Task: estimate the DFT-LDA result for Sc2Se3 in P21/m.
Answer: transverse speed of sound in a polycrystal 2.409 km/s and elastic Debye temperature 281.1 K

Q: What does hybrid DFT (HSE06) give for GaAl3N4 in P-4m2 (+2% isotropic strain within the (100) plane)?
A: The calculated smallest direct gap is 4.341 eV.
Experiment gives Al0.75Ga0.25N (alloy, wurtzite, P63mc) a band gap of 5.25 eV (film, 300 K, deep-UV photoluminescence).

Q: What does AM05+SOC give for Sc2GaAl in Fm-3m?
A: The density of states within about 0.2 eV of the Fermi level is 0.457 states/eV per atom.

Task: estimate the hybrid DFT (HSE06) result for La2YAlO6 in R-3.
Answer: calculated band gap 6.21 eV

Q: What does r2SCAN+D3(BJ) give for Cs2SrCdCl6 in Fm-3m?
A: The lowest optical phonon at the zone centre (negative if imaginary) is -28.36 cm⁻¹, the mean electronic relative permittivity is 2.751, the long-wavelength refractive index (mean over directions) is 1.659 and the birefringence (extraordinary less ordinary index) is 0.000.

Task: estimate the DFT (r2SCAN) result for chalcopyrite CuGaSe2 (+1% isotropic strain within the (100) plane).
Answer: calculated band gap 0.53 eV
Experiment gives unstrained CuGaSe2 (chalcopyrite, I-42d) a band gap of 1.7 eV (direct).

Q: What does DFT (r2SCAN) give for GeSi11C2 in R3m (under uniaxial strain of -2.4% in the [0001] direction)?
A: The density of states within about 0.4 eV of the Fermi level is 0.068 states/eV per atom, the energy relative to the unstrained cell is 7.752 meV/atom and the uniaxial stress, positive in tension is -5.939 GPa.

Q: What does HLE17 give for TaRuCu2 in I4/mmm?
A: The density of states within about 0.2 eV of the Fermi level is 0.406 states/eV per atom and the mean Fermi velocity is 4.927 10⁵ m/s.